Simulation summary

Ge3N4 in I-43d, on the lattice of Zr3N4 / PBEsol / average nearest-neighbour interatomic distance 1.827 Å / Ge-site bond length averaged over the 8 nearest neighbours 2.482 Å
Be1 S4 Zn3 in P3m1 / PBEsol / electron band mass 0.21 m₀
In3Ga2P3As2 in Imm2, +1.5% biaxial strain in the (010) plane / HSE06 / calculated lowest direct band-gap energy E_dir 1.139 eV
O9 Sn1 Sr3 Ti2 in P4/mmm / rigid-ion Morse (force field) / G_VRH 96.05 GPa / Young's modulus (Voigt–Reuss–Hill average) 240.9 GPa / C11 265.5 GPa / C12 109.1 GPa / C13 112.2 GPa / C33 272.1 GPa
Pb2CuTeO6 in I4/m / PBEsol / volume 12.9 Å³ per atom
NaCl-type NaI, at a pressure of 1.5 GPa / PW91 / volume 32.0 Å³ per atom [measured: NaI (Fm-3m) at ambient pressure: volume = 33.90 Å³/atom (diffraction)]
Ge2 Sc2 Se5 in P3̄m1 / LDA / electron band mass 0.23 m₀
Cl1 Cs1 I1 Rb1 in P4mm, ε_biax = -1.2% in the (001) plane / PBEsol / lowest zone-centre optic mode frequency (negative when imaginary) 24.28 cm-1 / one-third of the trace of the high-frequency dielectric tensor 2.621 / n_avg (long-wavelength limit, mean over directions) 1.619 / birefringence (ne − no) -0.019
Al3 Cu1 Ir1 Pt1 in Pmmm / PBEsol / heat of formation -0.41 eV per atom
Al2 S1 Se1, 2D form, in-plane εxx = εyy = +2% / optB88-vdW (remark: without LO-TO splitting) / highest Γ-point phonon frequency 462 cm-1
MoAl2 in I4/mmm / PBEsol / ρ_calc 5.495 g/cc / average nearest-neighbour interatomic distance 2.671 Å / unit cell dimension a 3.215 Å / cell length c 8.766 Å / Mo-site bond length averaged over the 14 nearest neighbours 2.871 Å
O6 Si1 Zn2 Zr1 in R3 / HSE06@PBE / calculated lowest direct band-gap energy E_dir 5.424 eV
Pt1 S3 Se1 Ta1, 2D form, in-plane εxx = εyy = -2% / PBEsol (remark: doubtful) / E_vac − EF 4.97 eV
Ge3 Ni2 Pd2 Si1 in Pm / PET-OMat-S (machine-learned potential) / lowest zone-centre optic mode frequency (negative when imaginary) 85.87 cm-1
Ge2Sn9C in P3m1 / rev-vdW-DF2 / electronic DOS in a window of about ±0.4 eV centered on the Fermi energy 0.285 states/eV per atom
spinel CdAl₂Se₄ / MACE-MPA-0+D3(BJ) (machine-learned potential) / volume 22.5 Å³ per atom [measured: CdAl2Se4 (I-4): volume = 25.20 Å³/atom (diffraction)]
Cr1 O3 Y1 in Pnma / PBEsol (remark: not the ground state) / unit cell dimension a 5.525 Å / length of lattice vector b 7.491 Å / cell length c 5.196 Å / ρ_calc 5.834 g/cc / average nearest-neighbour interatomic distance 2.023 Å / shortest O–neighbor distance in the first coordination shell 1.966 Å [measured: a = 5.52, b = 7.53, c = 5.239 Å (orthorhombic perovskite, 300 K, Pnma setting, neutron powder diffraction, on the paper's own axes), density = 5780 kg/m³, or 5.78 g/cm³]
LiIO3 in P63, +1% uniaxial strain along [0001] / PBEsol / average transverse strain -0.094 %
Ca2 Fe6 Sm1 Zn9 in P6/mmm / PBE / volume 16.7 Å³ per atom
Cl2 Se3 in P2₁/c, under uniaxial strain of +2.4% in the [100] direction / LDA / energy difference ΔE with respect to the unstrained lattice 0.924 meV atom⁻¹ / uniaxial stress (+ tensile, − compressive) 0.584 GPa
Ge1 Ni2 Pt1 Si2 in Pmm2, at a pressure of 8 GPa / PBEsol / unit cell dimension a 3.158 Å / length of lattice vector b 3.271 Å / cell length c 14.39 Å / ρ_calc 9.854 g/cc / average nearest-neighbour interatomic distance 2.300 Å / shortest Si–neighbor distance in the first coordination shell 2.226 Å
CdZnTe2 in P-4m2 / PET-MAD-S 1.6 (machine-learned potential) / volume 31.7 Å³ per atom
InAlO3 in R32, R32 order with 75% unlike pairs / SevenNet-0+D3(BJ) (machine-learned potential) / volume 10.7 Å³ per atom
MnCoAs2O7 in C2 / PBE+U / largest atomic spin magnetic moment 4.640 μ_B
Hg4 S2 Se3 Zn1 in Imm2 / AM05 / heat of formation -0.36 eV per atom
Mg1 O6 Sr2 W1 in P4/mcc / r2SCAN / ρ_calc 6.332 g/cc / average nearest-neighbour interatomic distance 2.069 Å / unit cell dimension a 5.598 Å / cell length c 8.025 Å
ScInAlN3 in Cm / PET-MAD-S 1.6+D3(BJ) (machine-learned potential) (remark: without LO-TO splitting) / highest Γ-point phonon frequency 736 cm-1
Al4 In1 N6 Sc1 in P3m1 / LDA (remark: doubtful: it includes the strain energy of another functional's geometry) / heat of formation -1.46 eV per atom
Al2 O6 Sr1 Zr1 in P4/mmm / MACE-MPA-0 (machine-learned potential) / C44 134.1 GPa / Poisson's ratio from the Hill-averaged bulk and shear moduli 0.222 / polycrystalline longitudinal sound velocity 8.106 km/s / transverse sound velocity vt of the polycrystalline aggregate 4.848 km/s / Debye temperature from elastic constants 733.8 K
PtSSe, sheet, +2% biaxial strain in its plane / LDA+SOC (remark: doubtful) / CBM depth below vacuum 5.14 eV
NbAg in Cmmm / WC / electronic DOS in a window of about ±0.2 eV centered on the Fermi energy 0.947 states/eV per atom / mean magnitude of the group velocity on the Fermi surface 5.327 10⁵ m/s
gamma-TaNO, ε_biax = +1.6% in the (001) plane / PBEsol / electron band mass 1.18 m₀